MgCdHgSe₃ (P3m1, no. 156) ((112̄0)-plane biaxial strain: -0.8%) was studied in r2SCAN, where its volume equals 28.0 Å³ per atom.
SiGe₃C₄ (P4̄3m, no. 215) was studied in PBEsol, where its lattice constant a equals 4.512 Å, its density equals 5.316 g/cm³, its mean distance to the nearest neighbour equals 1.928 Å, its shortest distance from C to its first shell of neighbours equals 1.901 Å and its longest distance from C to its first shell of neighbours equals 1.972 Å.
CoAuRuAl (Pmmm, no. 47) (pressure: 9 GPa) was studied in PET-OMat-S (machine-learned potential), where its volume equals 13.4 Å³ per atom.
Within PBEsol, SiC (P63/mmc) is found to have a density of states within about 0.2 eV of the Fermi level of 0.116 states/eV per atom and an energy relative to the zinc blende structure of 711.2 meV/atom.
Bi₂RuFeO₆ (R3, no. 146) ((0001)-plane biaxial strain: +3%) was studied in PBEsol, where its strain normal to the (0001) plane equals -4.824 %.
Within PBE, W₃Mo₂ (C2/m, no. 12) ((010)-plane biaxial strain: +2%) is found to have a density of states within about 0.2 eV of the Fermi level of 0.533 states/eV per atom, an energy relative to the unstrained cell of 17.76 meV/atom and a mean in-plane stress, positive in tension of 8.888 GPa.
GaN (P6₃/mmc, no. 194) was studied in PBE0@PBE, where its calculated smallest direct gap equals 3.057 eV. Experiment gives GaN (2H, P63mc) a band gap of 3.44 eV (direct).
Hf₂VTiO₈ (P4̄m2, no. 115) was studied in PBE, where its largest spin moment on one atom equals 1.058 μB.
Within CHGNet 0.3.0 (machine-learned potential), tetragonal HfO₂ ((001)-plane biaxial strain: -2%) is found to have a lowest optical phonon at the zone centre (negative if imaginary) of -94.18 cm⁻¹.
Within LAK, Nb₂RuCu (P4mm, no. 99) is found to have a calculated band gap of 0.00 eV.
Within PBEsol, a two-dimensional (2D) nanosheet of WSSe (under an in-plane biaxial strain of -2%) (remark: without LO-TO splitting) is found to have a highest zone-center phonon of 427 cm⁻¹.
SiWO5 (I4mm) was studied in PET-OMAD-S (machine-learned potential), where its volume equals 14.8 Å³ per atom.
RbBr (P63/mmc) was studied in PBE, where its static dielectric constant equals 4.1. Measurements on RbBr (NaCl type, Fm-3m) find a static permittivity of 4.86.
CaBe2Ge2-type SrPt₂As₂ ((001)-plane biaxial strain: -3%) was studied in PBEsol, where its lattice constant a equals 4.300 Å, its lattice constant c equals 10.36 Å, its density equals 10.88 g/cm³, its mean distance to the nearest neighbour equals 2.655 Å, its shortest distance from As to its first shell of neighbours equals 2.465 Å and its longest distance from As to its first shell of neighbours equals 2.568 Å.
Y₂Pt₂SiTe (R3m, no. 160) was studied in PBEsol (remark: doubtful), where its density of states within about 0.2 eV of the Fermi level equals 0.036 states/eV per atom.
Within PET-MAD-S 1.6+D3(BJ) (machine-learned potential), CdV₂O₆ (Fm3̄m, no. 225) is found to have a longitudinal speed of sound in a polycrystal of 8.350 km/s, a transverse speed of sound in a polycrystal of 4.443 km/s and an elastic Debye temperature of 660.7 K.
Pb₃ZnTe₄ (Cmmm, no. 65) was studied in PBEsol, where its formation energy equals -0.27 eV per atom.
GaAlAs2 (P3m1) (P3m1 order with 17% unlike pairs) was studied in r²SCAN+D3(BJ), where its volume equals 22.6 Å³ per atom.
Within PBEsol, VSi₅C₆ (P3m1, no. 156) (NSP calculation) is found to have a volume of 10.5 Å³ per atom.
Within PET-OMat-S (machine-learned potential), FeBiI (Pmn2₁, no. 31) (-1.5% [001] uniaxial strain) is found to have a volume of 24.5 Å³ per atom.
Zr2WTiO8 (Pm) was studied in PBEsol (remark: doubtful), where its density of states within about 0.4 eV of the Fermi level equals 0.427 states/eV per atom, its largest spin moment on one atom equals 0.001 μB and its spin polarisation near the Fermi level equals 40.90 %.
Ba₂TiSnO₆ (P4/mmm, no. 123) ((100)-plane biaxial strain: -2.4%) was studied in PET-MAD-S 1.6 (machine-learned potential), where its energy relative to the unstrained cell equals 17.61 meV/atom and its mean in-plane stress, positive in tension equals -9.099 GPa.
Pb₄S₃Se (C2/m, no. 12) was studied in PBE, where its formation energy equals -0.55 eV per atom.
Zn₄SO₇ (F4̄3m, no. 216) was studied in LDA, where its formation energy equals -1.26 eV per atom.
Within r2SCAN, Mn₃Ga (Pm3̄n, no. 223) (+1% strain along the [111] axis, no transverse cell relaxation) is found to have a density of states within about 0.2 eV of the Fermi level of 0.408 states/eV per atom, a spin polarisation near the Fermi level of -10.62 % and a largest spin moment on one atom of 3.781 μB. As measured, unstrained Mn3Ga (I4/mmm) has an ordered moment of 2 μB (powder, for Mn, neutron diffraction).
Within PBEsol, A15 Nb₃Sb ((001)-plane biaxial strain: +1.6%) is found to have a volume of 18.3 Å³ per atom. Experiment gives unstrained Nb3Sb (Pm-3n) a volume of 18.24 Å³/atom (diffraction).
tetragonal SrHfO₃ was studied in LDA (remark: doubtful: it includes the strain energy of another functional's geometry), where its energy relative to the Pm-3m structure equals -40.23 meV/atom.
Within PBE, TlCu₇O₄ (P2/m, no. 10) is found to have a hole mass (harmonic mean over directions) of 1.237 m_e.
Within PBE0, MoSTe (R3m) (+3% biaxial strain in the (0001) plane) is found to have a calculated band gap of 1.25 eV.
Within rev-vdW-DF2, GeSi₄C₅ (R3m, no. 160) (pressure: 0.5 GPa) is found to have a density of states within about 0.2 eV of the Fermi level of 0.171 states/eV per atom.
RuGa (Pm3̄m, no. 221) (in the unit cell of RuSi) was studied in PBEsol, where its density of states within about 0.2 eV of the Fermi level equals 0.787 states/eV per atom, its mean Fermi velocity equals 5.254 10⁵ m/s, its shear modulus (Hill average) equals 138.9 GPa, its Young's modulus (Hill average) equals 365.9 GPa, its elastic constant C12 equals 267.2 GPa and its elastic constant C44 equals 175.8 GPa.
A two-dimensional (2D) nanosheet of Ti₂Se₃S (under an in-plane biaxial strain of +3%) was studied in PBE, where its mean distance to the nearest neighbour equals 2.520 Å, its height between the outermost atoms equals 3.204 Å, its shortest distance from Ti to its first shell of neighbours equals 2.436 Å and its longest distance from Ti to its first shell of neighbours equals 2.681 Å.